| formula | space group | system | theory | remark | result | experiment |
|---|---|---|---|---|---|---|
| TiSiP2O | Cc | - | SevenNet-0 (machine-learned potential) | - | bulk modulus B 32 GPa | - |
| MnBi2Se4 | R-3m | - | vdW-DF2 | - | largest single-site spin moment (m_max) 4.603 μB | MnBi2Se4 (C2/m): ordered moment = 3.45 μB (single crystal, for Mn, 4.2 K, single-crystal neutron diffraction) |
| Cs2HF | R-3m | - | r2SCAN+rVV10 | - | theoretical band gap 3.53 eV | - |
| GaAlSb2 | P-4m2 | - | rSCAN | doubtful: it includes the strain energy of another functional's geometry | formation energy -0.25 eV atom⁻¹ | - |
| KLaSn2O6 | P4/mmm | -1% biaxial strain in the (110) plane | PBEsol+SOC | - | electron effective mass 0.22 mₑ | - |
| PtPdAu6 | P4/mmm | +2.4% biaxial strain in the (001) plane | WC | - | DOS within ~0.2 eV of E_F 0.404 states/eV per atom | - |
| cubic perovskite CaMoO3 | Pm-3m | at 12 GPa | DFT-PBE | without LO-TO splitting | highest optical phonon frequency at Γ 745 cm^-1 | - |
| GeBiSbS4 | I-4m2 | - | SevenNet-0 (machine-learned potential) | - | minimum optical phonon frequency ω_min at the Γ point (imaginary modes negative) -172.2 cm^-1 | - |